[r2SCAN] SnHg₂ZnTe₄ (tin mercury zinc telluride) (R3m) (remark: without LO-TO splitting): maximum zone-center phonon frequency (no LO-TO splitting) = 162 cm-1
[HSE12] Co2Al2Ge (P-3m1) (remark: without LO-TO splitting): maximum zone-center phonon frequency (no LO-TO splitting) = 384 cm-1
[PBEsol] CoCuAl2 (Pmc21) (remark: without LO-TO splitting): maximum zone-center phonon frequency (no LO-TO splitting) = 455 cm-1
[PBEsol] K6Zn3O (C2/m), on the lattice of K6Hg3O (remark: without LO-TO splitting): maximum zone-center phonon frequency (no LO-TO splitting) = 271 cm-1
[PET-OMat-S (machine-learned potential)] HfTiVN₃ (hafnium titanium vanadium nitride) (P3m1), -0.8% biaxial strain in the (0001) plane (remark: without LO-TO splitting): maximum zone-center phonon frequency (no LO-TO splitting) = 562 cm-1
[HSE06] O2 Si1 (P2₁/c) (remark: without LO-TO splitting): maximum zone-center phonon frequency (no LO-TO splitting) = 1234 cm-1 [measured: O2 Si1 (P42/mnm): highest zone-centre phonon = 966.2 cm⁻¹ (Raman)]
[PBEsol] CaLi2Zn2 (I4/mmm) (remark: without LO-TO splitting): maximum zone-center phonon frequency (no LO-TO splitting) = 372 cm-1
[PBEsol] GeSnSeTe (R-3m) (remark: without LO-TO splitting): maximum zone-center phonon frequency (no LO-TO splitting) = 163 cm-1
[r2SCAN] In4Sb3Bi (P-43m), +1.5% biaxial strain in the (001) plane (remark: without LO-TO splitting): maximum zone-center phonon frequency (no LO-TO splitting) = 166 cm-1
[PBEsol] 1T-PdSe₂ (P-3m1), +2% uniaxial strain along [0001] (remark: without LO-TO splitting): maximum zone-center phonon frequency (no LO-TO splitting) = 226 cm-1 [measured: unstrained PdSe2 (orthorhombic puckered pentagonal layered, Pbca): highest zone-centre phonon = 271.5 cm⁻¹ (300 K, Raman)]
[HISS] wurtzite ZnS (remark: without LO-TO splitting): maximum zone-center phonon frequency (no LO-TO splitting) = 348 cm-1 [measured: ZnS (F-43m): highest zone-centre phonon = 277 cm⁻¹ (Raman scattering at room temperature)]
[r2SCAN] intermetallic Nb₂Pd₃ (Immm) (remark: without LO-TO splitting): maximum zone-center phonon frequency (no LO-TO splitting) = 208 cm-1
[PBEsol] Ir2Cd3 (P-3m1), on the lattice of Ir2In3 (remark: without LO-TO splitting): maximum zone-center phonon frequency (no LO-TO splitting) = 220 cm-1
[r2SCAN] intermetallic MgHfAg₄ (Cmmm) (remark: without LO-TO splitting): maximum zone-center phonon frequency (no LO-TO splitting) = 231 cm-1
[PBEsol] intermetallic Hf₄RhIn (P4/mmm), +2.4% biaxial strain in the (001) plane, other dimensions held (remark: without LO-TO splitting): maximum zone-center phonon frequency (no LO-TO splitting) = 161 cm-1
[SG4] LuRhH₆ (lutetium rhodium hydride) (R-3m) (remark: without LO-TO splitting): maximum zone-center phonon frequency (no LO-TO splitting) = 2010 cm-1
[r2SCAN] CuGaS₂ (copper gallium sulfide) (P-4m2), on the lattice of CuGaSe2 (remark: without LO-TO splitting): maximum zone-center phonon frequency (no LO-TO splitting) = 279 cm-1 [measured: unstrained CuGaS2 (chalcopyrite, I-42d): highest zone-centre phonon = 372 cm⁻¹ (Raman spectroscopy)]
[r²SCAN+D3(BJ)-ATM] CsMg₂GaSe₄ (cesium magnesium gallium selenide) (I-42m) (remark: without LO-TO splitting): maximum zone-center phonon frequency (no LO-TO splitting) = 254 cm-1
[PET-MAD-S 1.6+D3(BJ) (machine-learned potential)] ZnMoN₂ (zinc molybdenum nitride) (P6₃/mmc), +0.75% biaxial strain in the (10-10) plane (remark: without LO-TO splitting): maximum zone-center phonon frequency (no LO-TO splitting) = 747 cm-1
[PBEsol] TiRh5 (Cmmm) (remark: without LO-TO splitting): maximum zone-center phonon frequency (no LO-TO splitting) = 261 cm-1
[PET-OMAD-S (machine-learned potential)] KNa₂P (potassium sodium phosphide) (Pmmn), +1.5% biaxial strain in the (001) plane (remark: without LO-TO splitting): maximum zone-center phonon frequency (no LO-TO splitting) = 225 cm-1
[HISS] intermetallic NiCu (Pm-3m) (remark: without LO-TO splitting): maximum zone-center phonon frequency (no LO-TO splitting) = 264 cm-1
[r²SCAN+D3(BJ)] H2As2ZrO6 (P-3m1) (remark: without LO-TO splitting): maximum zone-center phonon frequency (no LO-TO splitting) = 2303 cm-1
[PBEsol] ZrRuSi₂ (zirconium ruthenium silicide) (R-3m) (remark: without LO-TO splitting): maximum zone-center phonon frequency (no LO-TO splitting) = 383 cm-1